PBE gives the (11-20) trigonal ZrWC surface (space group P3m1, #156) (7.9 Å film) a work function Φ of 3.32 eV. PBEsol gives the (100) surface of Pt2GeSi (space group Pmn21) (7.2 Å film) a work function Φ of 4.85 eV. PBEsol gives the (001) monoclinic Mg2MnB6 surface (space group C2/m, #12) (18.4 Å film) a work function Φ of 3.71 eV. PBEsol predicts that the (001) surface of ZrB12 (space group Fm-3m) (7.4 Å film) has a work function Φ of 5.41 eV. r2SCAN gives the (001) surface of Nb2W5 (space group C2/m) (15.7 Å film) a work function Φ of 3.84 eV. PBE predicts that the (100) surface of Li2Mg (space group Cmcm) (9.8 Å film) has a work function Φ of 3.50 eV. r2SCAN predicts that the (11-20) hexagonal NiTe surface (7.9 Å film) has a work function Φ of 4.68 eV. r2SCAN+rVV10 predicts that the (111) L1₂-ordered AgPt3 surface (6.8 Å film) has a work function Φ of 5.49 eV. PBE gives the (11-20) hexagonal TaN surface (space group P-6m2, #187) (4.4 Å film) a work function Φ of 4.16 eV. When TaN (phase not stated) is measured, the work function is 4.3 eV (film, approximate, gate metal). vdW-DF-C09 predicts that the (110) tetragonal NbP surface (space group I4_1md, #109) (4.7 Å film) has a work function Φ of 4.68 eV. LDA gives the (111) cubic Fe surface (space group Fm-3m, #225) (15.7 Å film) (remark: doubtful) a work function Φ of 5.49 eV. As measured, Fe (bcc, Im-3m) has a work function of 4.81 eV (single crystal, (111) face, photoemission). r2SCAN gives a (110)-oriented slab of ScAg (about 7 Å thick, with Lu for the outermost Sc) a work function Φ of 3.67 eV. LDA predicts that a sheet of HfSnSe2Te2 (space group Pm) (1 layer) (remark: doubtful) has a work function Φ of 5.64 eV. PBE predicts that a (110)-oriented slab of TaC (about 8 Å thick, with Hf for the outermost Ta) has a work function Φ of 3.15 eV. revPBE predicts that the (010) orthorhombic LaAu surface (space group Cmcm, #63) (22.7 Å film) has a work function Φ of 1.73 eV. MS2 gives a 2D sheet of rhombohedral graphite (C) (space group R-3m, #166) (3 layers) (remark: doubtful) a work function Φ of 4.07 eV. Measurements on C (graphene monolayer, P63/mmc) find a work function of 4.4 eV (monolayer, UPS).